tantalum niobium tungsten carbide (TaNbWC3) [Fmm2]
functional: r²SCAN
unit cell dimension a: 4.432 Å
b-axis lattice constant: 4.434 Å
lattice parameter c: 13.32 Å
density: 12.53 g/cc
mean NN distance: 2.195 Å
average bond length from Ta to its 6 closest atoms: 2.212 Å

CdMgSSe [R3m], (0001)-plane biaxial strain: -0.75%
functional: r²SCAN
unit cell dimension a: 4.144 Å
lattice parameter c: 41.15 Å
density: 4.034 g/cc
mean NN distance: 2.513 Å
minimum first-shell distance around Cd: 2.546 Å
longest Cd–X distance (X = first-shell neighbor): 2.643 Å

magnesium mercury zinc selenide (MgHgZnSe3) [P3m1]
functional: HSE
unit cell dimension a: 4.207 Å
lattice parameter c: 10.29 Å
density: 5.551 g/cc
mean NN distance: 2.539 Å

B4AlSb3As2 [Imm2]
functional: r²SCAN
unit cell dimension a: 3.661 Å
b-axis lattice constant: 19.00 Å
lattice parameter c: 5.200 Å
density: 5.374 g/cc
mean NN distance: 2.203 Å
minimum first-shell distance around As: 2.094 Å

PdNiGe [P4/nmm]
functional: r²SCAN
unit cell dimension a: 3.610 Å
lattice parameter c: 6.214 Å
density: 9.752 g/cc
mean NN distance: 2.391 Å
experiment: a = 3.595, c = 6.272 Å (PbFCl type, X-ray diffraction), density = 9.74 g/cm³ (PbFCl type, X-ray density, X-ray diffraction)

Ga5N2As2Sb [R3m]
functional: r²SCAN
unit cell dimension a: 3.753 Å
lattice parameter c: 46.82 Å
density: 5.655 g/cc
mean NN distance: 2.180 Å
minimum first-shell distance around As: 2.356 Å
longest As–X distance (X = first-shell neighbor): 2.470 Å

Sc2O2Se [P-3m1]
functional: r²SCAN
unit cell dimension a: 3.589 Å
lattice parameter c: 6.463 Å
density: 4.627 g/cc
mean NN distance: 2.270 Å
minimum first-shell distance around O: 2.134 Å
longest O–X distance (X = first-shell neighbor): 2.136 Å

intermetallic VMn2 [I4/mmm]
functional: r²SCAN
unit cell dimension a: 2.824 Å
lattice parameter c: 8.483 Å
density: 7.897 g/cc
mean NN distance: 2.440 Å

MoPtAl2 [P4/mmm], -1% biaxial strain in the (001) plane
functional: r²SCAN
unit cell dimension a: 4.125 Å
lattice parameter c: 3.422 Å
density: 9.837 g/cc
mean NN distance: 2.680 Å
minimum first-shell distance around Pt: 2.680 Å
longest Pt–X distance (X = first-shell neighbor): 3.422 Å

intermetallic HfTiNbPd [Cmm2]
functional: r²SCAN
unit cell dimension a: 4.621 Å
b-axis lattice constant: 4.623 Å
lattice parameter c: 6.610 Å
density: 10.01 g/cc
mean NN distance: 2.810 Å
average bond length from Hf to its 14 closest atoms: 3.053 Å

strontium yttrium scandium telluride (SrYScTe4) [P2/m]
functional: HSE
unit cell dimension a: 7.451 Å
b-axis lattice constant: 4.357 Å
lattice parameter c: 8.105 Å
density: 4.827 g/cc
mean NN distance: 3.026 Å
angle between the a and c axes of the conventional cell: 106.9 °

In4GaAsSb4 [Imm2]
functional: r²SCAN
unit cell dimension a: 4.516 Å
b-axis lattice constant: 4.516 Å
lattice parameter c: 31.91 Å
density: 5.567 g/cc
mean NN distance: 2.740 Å
minimum first-shell distance around Sb: 2.693 Å

wurtzite BeTe [P63mc], -1.2% biaxial strain in the (0001) plane
functional: r²SCAN
unit cell dimension a: 3.941 Å
lattice parameter c: 6.614 Å
density: 5.099 g/cc
mean NN distance: 2.429 Å
minimum first-shell distance around Be: 2.429 Å
longest Be–X distance (X = first-shell neighbor): 2.458 Å
experiment: unstrained BeTe (zincblende, F-43m): density = 5.09 g/cm³ (calculated density)

chalcopyrite ZnSnN2, uniaxial strain ε = +1% along [001]
functional: r²SCAN
unit cell dimension a: 4.732 Å
lattice parameter c: 9.680 Å
density: 6.499 g/cc
mean NN distance: 2.061 Å
minimum first-shell distance around Zn: 2.056 Å
longest Zn–X distance (X = first-shell neighbor): 2.056 Å

Cs2GeF2Cl4 [I4/mmm], at 2 GPa
functional: r²SCAN
unit cell dimension a: 6.709 Å
lattice parameter c: 10.09 Å
density: 3.790 g/cc
mean NN distance: 2.384 Å
minimum first-shell distance around F: 1.811 Å
longest F–X distance (X = first-shell neighbor): 1.811 Å

intermetallic SrCuPtGa2 [I-4m2]
functional: r²SCAN
remark: doubtful: two programs disagree under PBEsol
unit cell dimension a: 4.367 Å

intermetallic ZrNi2Al [P6_3/mmc]
functional: r²SCAN
unit cell dimension a: 4.073 Å
lattice parameter c: 8.056 Å
density: 6.759 g/cc
mean NN distance: 2.505 Å

PtSnTe3S [P3m1]
functional: r²SCAN+D3(BJ)
unit cell dimension a: 4.003 Å
lattice parameter c: 11.35 Å
density: 7.687 g/cc
mean NN distance: 2.728 Å
minimum first-shell distance around S: 2.703 Å
longest S–X distance (X = first-shell neighbor): 2.703 Å

CsCl-type RhIn [Pm-3m]
functional: r²SCAN
unit cell dimension a: 3.204 Å
density: 10.99 g/cc
mean NN distance: 2.775 Å
average bond length from Rh to its 8 closest atoms: 2.775 Å
experiment: a = 3.196 Å

lanthanum phosphide (La3P2) [C2/m]
functional: r²SCAN
unit cell dimension a: 7.343 Å
b-axis lattice constant: 4.238 Å
lattice parameter c: 10.41 Å
density: 4.905 g/cc
mean NN distance: 2.931 Å
average bond length from P to its 6 closest atoms: 2.971 Å

InGaSSe [Cm]
functional: r²SCAN+D3(BJ)
unit cell dimension a: 10.96 Å
b-axis lattice constant: 3.812 Å
lattice parameter c: 4.843 Å
density: 5.162 g/cc
mean NN distance: 2.455 Å
angle between the a and c axes of the conventional cell: 109.9 °

ZrSSe [P2_1/m], (100)-plane biaxial strain: +1.5%
functional: HSE06+D3
unit cell dimension a: 6.162 Å
b-axis lattice constant: 3.777 Å
lattice parameter c: 6.528 Å
density: 4.422 g/cc
mean NN distance: 2.604 Å
minimum first-shell distance around Se: 2.691 Å

intermetallic MoZn [P2_1/m]
functional: r²SCAN
unit cell dimension a: 2.709 Å
b-axis lattice constant: 4.331 Å
lattice parameter c: 5.056 Å
density: 9.098 g/cc
mean NN distance: 2.552 Å
angle between the a and c axes of the conventional cell: 96.87 °

GaAl2P2Sb [I-4m2], at 4 GPa
functional: r²SCAN
unit cell dimension a: 3.962 Å
lattice parameter c: 16.87 Å
density: 3.854 g/cc
mean NN distance: 2.397 Å
minimum first-shell distance around Al: 2.362 Å
longest Al–X distance (X = first-shell neighbor): 2.567 Å